Calculated properties

- TaNbP2 (space group Pmm2): PET-OMat-S (machine-learned potential) volume per atom 16.1 Å³/atom
- CsCdI2Br (space group Pmmm), uniaxial strain ε = +2.4% along [010]: PBEsol+D3 volume per atom 37.3 Å³/atom
- zinc-blende BeSe (space group F-43m), +1% uniaxial strain along [110]: LDA volume per atom 16.6 Å³/atom
- Fe2CuNi (space group P3m1): MACE-MPA-0 (machine-learned potential) volume per atom 11.8 Å³/atom
- alpha-quartz germanium dioxide (space group P3221), -1% (10-10) biaxial strain: PET-OMat-S (machine-learned potential) volume per atom 14.2 Å³/atom [measured: unstrained GeO2 (P3221): volume 13.53 Å³/atom (diffraction)]
- magnesium silicon arsenide (space group R-3m), +3% (0001) biaxial strain: MACE-MPA-0 (machine-learned potential) volume per atom 19.5 Å³/atom
- YLuO3 (space group P3m1), +1.5% (0001) biaxial strain: CHGNet 0.3.0 (machine-learned potential) volume per atom 13.4 Å³/atom
- tricadmium silicate (space group P4/nmm): MACE-MPA-0 (machine-learned potential) volume per atom 13.5 Å³/atom